DFT results

Calculations on Al$_4$Sb$_3$Bi (P$\bar{4}$m2) (at the lattice parameters of Ga$_4$Sb$_3$Bi) with SevenNet-0+D3(BJ) (machine-learned potential) yield an elastic tensor component C$_{44}$ of 19.66 GPa, a Hill-averaged Poisson ratio of 0.366, a longitudinal wave velocity of the polycrystalline aggregate of 4.019 km/s, a speed of sound (shear waves, polycrystal) of 1.846 km/s and a θ$_D$^el of 200.3 K.
Calculations on ZrGeO$_4$ (P2$_1$/c) with DFT (PBE) yield a lowest optical-branch frequency at the BZ center (negative for an imaginary mode) of 29.90 cm-1, an average ε$_∞$ of 5.050 and a zero-frequency electronic refractive index (directional average) of 2.247.
With BLYP, we obtain for RuCo (Pm$\bar{3}$m) (remark: doubtful: it includes the strain energy of another functional's geometry) an E$_{form}$ of 0.42 eV per atom.
With DFT (PBEsol), we obtain for In$_2$YAlN$_4$ (Pm) a reciprocal of the direction-averaged inverse hole effective mass of 1.443 m0, a G$_{Hill}$ of 46.85 GPa and a VRH Young's modulus of 126.3 GPa.
Calculations on B-Ta$_2$O$_5$ (C2/c) with HSE06@PBE yield a computed direct band gap of 5.243 eV. Measurements on Ta2O5 (Amm2) find a band gap of 4.0 eV (powder, diffuse reflectance).
With PET-OMAD-S (machine-learned potential), we obtain for CoNiSi$_4$ (P4/mmm) (uniaxial strain ∥ [100]: -2.4%) a strain energy of 4.863 meV per atom and a uniaxial stress (tension positive) of -5.025 GPa.
Calculations on ScPb$_2$TaO$_6$ (Pmm2) with DFT-LDA yield an electron effective mass of 0.32 m0.
Calculations on Sc$_2$BSi$_2$ (I4/mmm) with DFT (PBE) yield an electronic density of states near the Fermi level (within about 0.2 eV) of 0.563 states/eV per atom, an unscreened plasma energy averaged over polarisation directions of 3.729 eV, an unscreened plasma energy in the basal plane of 2.916 eV, an unscreened plasma frequency along c of 4.972 eV, a product of resistivity and electron mean free path, averaged over directions of 16.71 10⁻¹⁶ Ω m² and a ρλ perpendicular to the c-axis of 22.63 10⁻¹⁶ Ω m².
Calculations on SnMoS$_4$ (P$\bar{6}$m2) (biaxially strained by -1.2% in the (0001) plane) with GW (G₀W₀@LDA) (remark: doubtful: the step to a band edge, which was taken from another method's bands, may not hold here) yield a computed energy band gap of 0.64 eV.
Calculations on GaAl$_3$N$_4$ (P$\bar{4}$3m) (biaxially strained by +2% in the (001) plane, cell otherwise fixed) with revPBE yield a computed energy band gap of 3.09 eV. In experiments on Al0.75Ga0.25N (alloy, wurtzite, P63mc), the band gap is 5.25 eV (film, 300 K, deep-UV photoluminescence).
Calculations on WSeTe (P6$_3$mc) with r2SCAN+rVV10 yield a G$_{Hill}$ of 36.06 GPa, a VRH Young's modulus of 86.07 GPa, an elastic tensor component C$_{11}$ of 169.6 GPa, an elastic tensor component C$_{12}$ of 32.14 GPa and an elastic tensor component C$_{13}$ of 11.65 GPa.
With r2SCAN meta-GGA, we obtain for Ca3Zr2SnO9 (P4/mmm) (at 3 GPa) a computed energy band gap of 3.95 eV.